First-principles data

orthorhombic ThSnTe3 (Pnma, no. 62) / r2SCAN+rVV10 / calculated minimum vertical gap between the valence and conduction bands 1.34 eV
GeSi2Te4SeS (I212121) / DFT-HSE06 / calculated minimum vertical gap between the valence and conduction bands 1.75 eV / calculated electronic band gap Eg with SOC included 1.51 eV
orthorhombic FeHf2N4 (Cmcm, no. 63) / DFT-r2SCAN / calculated minimum vertical gap between the valence and conduction bands 0.24 eV
tetragonal AgCuHgSnS4 (I-4, no. 82) / DFT-HSE06 / calculated minimum vertical gap between the valence and conduction bands 0.83 eV / calculated electronic band gap Eg with SOC included 0.81 eV / volumetric mass density 5.55 g/cm3 / energy relative to competing phases 4 meV atom⁻¹
tetragonal La2ZnO2Te2 (P4_2/nmc, no. 137) / DFT-HSE06 / calculated minimum vertical gap between the valence and conduction bands 2.73 eV / calculated electronic band gap Eg with SOC included 2.23 eV
α-NaFeO2-type SrHfN2 (R-3m, no. 166) / DFT-HSE06 / calculated minimum vertical gap between the valence and conduction bands 1.85 eV / calculated electronic band gap Eg with SOC included 1.13 eV / volumetric mass density 8.58 g/cm3 / energy relative to competing phases 11 meV atom⁻¹
monoclinic MnGaO3 (C2/m, no. 12) / DFT-HSE06 / calculated minimum vertical gap between the valence and conduction bands 2.78 eV
orthorhombic Gd2Mn2O7 (Ima2, no. 46) / DFT-HSE06 / calculated minimum vertical gap between the valence and conduction bands 3.12 eV
triclinic zirconium tungstate (P-1, no. 2) / DFT-HSE06 / calculated minimum vertical gap between the valence and conduction bands 3.50 eV [measured: ZrW2O8 (P213): band gap 4.0 eV]
tetragonal Hf2Pt2AlSb (I-42d, no. 122) / DFT-HSE06 / calculated minimum vertical gap between the valence and conduction bands 1.35 eV / calculated electronic band gap Eg with SOC included 1.24 eV
monoclinic barium bismuthate (P2_1/c, no. 14) / DFT-HSE06 / calculated minimum vertical gap between the valence and conduction bands 1.58 eV
monoclinic ordered Na0.5Li0.5ScHf2S6 (C2/m, no. 12) / DFT-HSE06 / calculated minimum vertical gap between the valence and conduction bands 2.79 eV / calculated electronic band gap Eg with SOC included 2.19 eV
orthorhombic MgNb2O4 (Pnnm, no. 58) / DFT-HSE06 / calculated minimum vertical gap between the valence and conduction bands 2.24 eV
monoclinic MgFeSi2N4 (P2_1, no. 4) / DFT-HSE06 / calculated minimum vertical gap between the valence and conduction bands 3.69 eV
MgInI3 (R-3) / HSE06+D3 / calculated minimum vertical gap between the valence and conduction bands 2.94 eV / calculated electronic band gap Eg with SOC included 2.52 eV / volumetric mass density 4.65 g/cm3 / energy relative to competing phases 89 meV atom⁻¹
Ba2ZnNiO5 (P-62m) / r2SCAN+U / calculated minimum vertical gap between the valence and conduction bands 1.50 eV
orthorhombic BaCuScTe2S (Cmcm, no. 63) / HSE06+D3 / calculated minimum vertical gap between the valence and conduction bands 1.46 eV / calculated electronic band gap Eg with SOC included 0.73 eV / volumetric mass density 5.98 g/cm3 / energy relative to competing phases 24 meV atom⁻¹
trigonal CuZn2RhO4 (P-3m1, no. 164) / DFT-HSE06 / calculated minimum vertical gap between the valence and conduction bands 2.90 eV / calculated electronic band gap Eg with SOC included 2.56 eV / volumetric mass density 6.34 g/cm3 / energy relative to competing phases 16 meV atom⁻¹
orthorhombic CsCuThTe3 (Cmcm, no. 63) / DFT-HSE06 / calculated minimum vertical gap between the valence and conduction bands 1.84 eV / calculated electronic band gap Eg with SOC included 1.60 eV
rhombohedral ordered CaTe0.5Se0.5 (R-3m, no. 166) / DFT-HSE06 / calculated minimum vertical gap between the valence and conduction bands 3.29 eV / calculated electronic band gap Eg with SOC included 2.03 eV
monoclinic Sr5Bi2Te2 (P2_1, no. 4) / DFT-HSE06 / calculated minimum vertical gap between the valence and conduction bands 1.63 eV / calculated electronic band gap Eg with SOC included 1.19 eV
tetragonal KBa4AuS4 (I4/mmm, no. 139) / DFT-HSE06 / calculated minimum vertical gap between the valence and conduction bands 3.17 eV / calculated electronic band gap Eg with SOC included 2.88 eV
NaSiTe2 (P-421c) / r2SCAN+rVV10 / calculated minimum vertical gap between the valence and conduction bands 1.75 eV
tetragonal Li2HgSiO4 (I-42m, no. 121) / DFT-r2SCAN / calculated minimum vertical gap between the valence and conduction bands 2.64 eV